First-principles data

HfZrO4 (space group Pc), +1.6% biaxial strain in the (001) plane, other dimensions held
functional: PBEsol
hole conductivity effective mass (directional harmonic mean): 1.714 m_0
strain energy per atom: 8.659 meV/atom
mean in-plane stress σ_∥ (positive = tensile): 8.142 GPa

trigonal NiFeMn (space group P3m1), -2.25% uniaxial strain along [0001]
functional: optB88-vdW
cell volume per atom: 10.4 Å^3/atom

tetragonal PdCo₂Fe (space group P4/mmm)
functional: PET-OMat-S (machine-learned potential)
G_VRH: 76.87 GPa
Young's modulus E in the Hill approximation: 200.3 GPa
elastic constant C11: 234.1 GPa
elastic constant C12: 157.2 GPa
elastic constant C13: 134.3 GPa
elastic constant C33: 211.7 GPa

tetragonal Ni₃Co₃Mn₂ (space group P4̄m2)
functional: PET-OMat-S (machine-learned potential)
lowest Γ-point phonon frequency excluding acoustic modes (imaginary reported as negative): 155.3 1/cm

tetragonal Cu₂TiZr (space group P4mm), +0.5% biaxial strain in the (001) plane
functional: EAM (force field)
cell volume per atom: 15.4 Å^3/atom

orthorhombic Ti₂ZrHfSi₈ (space group Amm2), -1% biaxial strain in the (001) plane
functional: PET-OMat-S (machine-learned potential)
strain energy per atom: 2.761 meV/atom
mean in-plane stress σ_∥ (positive = tensile): -2.883 GPa

rutile TiO₂, -1% biaxial strain in the (001) plane
functional: revPBE
lowest Γ-point phonon frequency excluding acoustic modes (imaginary reported as negative): -125.3 1/cm
average high-frequency dielectric constant: 7.881
n_avg (long-wavelength limit, mean over directions): 2.807
expt.: unstrained TiO2 (P42/mnm): electronic permittivity = 6.34 (average over crystal directions); unstrained TiO2 (rutile, P42/mnm): refractive index = 2.6 (single crystal, at 1000 nm)

Ag4ClI3 (space group P3m1), -1% uniaxial strain along [11-20]
functional: LDA
computed electronic band gap: 0.75 eV